formula & space group & case & theory & remark & result & experiment \\
\hline
In3PSb2 & P3m1 & - & PBEsol & - & volume 31.4 A^3/atom & - \\
Au$_{2}$RbCsO$_{4}$ & Amm2 & at a pressure of 3 GPa & HSE06 & without LO-TO splitting & top zone-centre optical mode 648 cm-1 & - \\
B2 RhMn & - & - & r²SCAN & - & near-Fermi-level density of states (DOS, window half-width ≈ 0.2 eV) 0.817 states/eV per atom; Fermi velocity averaged over the Fermi surface 4.076 10⁵ m/s; spin polarisation in the vicinity of the Fermi level 68.15 %; maximum local spin moment 3.763 μB & RhMn (tetragonal CuAu (L1_0) type, P4/mmm): ordered moment 2.3 μB (for Mn, 77 K, neutron diffraction) \\
Ga$_{4}$Te$_{3}$Se$_{3}$ & P1 & at a pressure of 6 GPa & HSE06 & - & volume 25.0 A^3/atom & - \\
IrCoRuW & Pmmm & - & r²SCAN & - & near-Fermi-level density of states (DOS, window half-width ≈ 0.2 eV) 0.438 states/eV per atom; Fermi velocity averaged over the Fermi surface 5.228 10⁵ m/s & - \\
SnGe$_{3}$S$_{4}$ & Pm & - & evGW0@PBEsol & - & theoretical minimum direct band gap 1.714 eV & Ge0.75Sn0.25S (Pnma): smallest direct gap 1.43 eV (nanostructure, diffuse reflectance) \\
Sc$_{2}$YLi$_{3}$S$_{3}$Te$_{3}$ & P31m & (10$\bar{1}$0) plane strained biaxially by -0.8% & HSE06 & - & lowest zone-centre optic mode frequency (negative when imaginary) 65.75 cm-1 & - \\
Cs2CaCd2Se4 & C2/m & - & r²SCAN+D3(BJ)-ATM & - & E$_{form}$ -1.38 eV per atom & - \\
RhNb & P4/mmm & ε$_{biax}$ = +1.6% in the (100) plane, all other strains zero & LDA & - & lowest zone-centre optic mode frequency (negative when imaginary) 149.3 cm-1 & - \\
Zr$_{4}$SiGe$_{3}$Te$_{2}$Se$_{2}$ & Fmm2 & - & HSE06 & - & E$_{form}$ -1.04 eV per atom & - \\
Cd2HgMgS4 & Pmm2 & - & PBEsol & doubtful & reciprocal of the direction-averaged inverse hole effective mass 0.318 mₑ & - \\
HgCuNaSiSSe$_{3}$ & P1 & - & r²SCAN & - & mass density 5.040 g cm⁻³; average nearest-neighbor distance 2.343 angstrom; lattice parameter along the a axis 5.777 angstrom; cell parameter along the b axis 5.836 angstrom; lattice parameter c 6.943 angstrom; average of the 4 shortest interatomic distances from the Si site 2.257 angstrom & - \\